* GdPt (space group Pnma): B3LYP formation enthalpy -1.48 eV atom⁻¹ [lab value: formation enthalpy -218.6 kJ/mol (powder, direct synthesis calorimetry)]
* MnIrSn (space group F-43m): r2SCAN+rVV10 average volume per atom 19.0 A^3/atom [lab value: volume 19.69 Å³/atom (diffraction)]
* RhSn₂ (space group I4/mcm, no. 140): AM05 formation enthalpy -0.45 eV atom⁻¹
* Cs2TlAgBr6 (space group Fm-3m): PBE formation enthalpy -1.04 eV atom⁻¹
* Ba₃V₄O₁₃ (space group C2/c, no. 15): r2SCANh lattice parameter a 15.932 angstrom, b-axis lattice constant 8.873 angstrom, unit-cell edge length c 10.227 angstrom, β 111.64 degrees [lab value: a = 16.107, b = 8.949, c = 10.171 Å (powder XRD, on the paper's own axes)]
* HoPO₄ (space group I4₁/amd, no. 141): r²SCAN effective isotropic shear modulus μ 70.5 GPa, E (polycrystalline average) 184 GPa, polycrystalline Poisson's ratio ν 0.307, C11 299 GPa, C12 32.7 GPa, C13 104 GPa [lab value: Young's modulus 170 GPa (polycrystal, 98% dense), Poisson's ratio 0.299 (polycrystal, 98% dense)]
* La₃S₄ (space group I4̄3d, no. 220): vdW-DF3-opt2 effective isotropic shear modulus μ 35.8 GPa, E (polycrystalline average) 93.8 GPa, polycrystalline Poisson's ratio ν 0.312, C11 133 GPa, C12 58.2 GPa, C13 58.2 GPa
* alpha-SnSe (space group Pnma), on the r2SCAN+rVV10 structure: B3LYP calculated energy band gap 1.55 eV [lab value: band gap 0.9 eV (orthorhombic GeS type)]
* Ba₂ZnSi₂O₇ (space group C2/c, no. 15): B3LYP (remark: of the electrons alone, at long wavelengths) optical refractive index 1.69, birefringence magnitude 0.0214
* lorándite TlAsS₂: HSE06+D3 lattice parameter a 6.037 angstrom, b-axis lattice constant 11.168 angstrom, unit-cell edge length c 12.114 angstrom, β 104.44 degrees
* pyrite-type OsSe₂: HSEsol lattice parameter a 5.898 angstrom [lab value: a = 5.945 Å (pyrite type)]
* rutile NiF2 (space group P42/mnm): r2SCAN+rVV10 bulk modulus 129 GPa [lab value: bulk modulus 119 GPa]
* 211 MAX phase Nb₂AlC: r2SCAN0 formation enthalpy -0.70 eV atom⁻¹
* Mg₂Cu (space group Fddd, no. 70): SCAN lattice parameter a 5.200 angstrom, b-axis lattice constant 8.941 angstrom, unit-cell edge length c 18.048 angstrom [lab value: a = 5.29, c = 18.33 Å (on the paper's own axes)]
* GdCd₄O(BO₃)₃ (space group Cm, no. 8): r²SCAN formation enthalpy -2.23 eV atom⁻¹
* spinel CdCr2Se4 (space group Fd-3m), on the r2SCAN structure: PBEsol (remark: on the structure from r²SCAN) high-frequency dielectric constant ε∞ 13.3 [lab value: electronic permittivity 11.3 (spinel, 80 K)]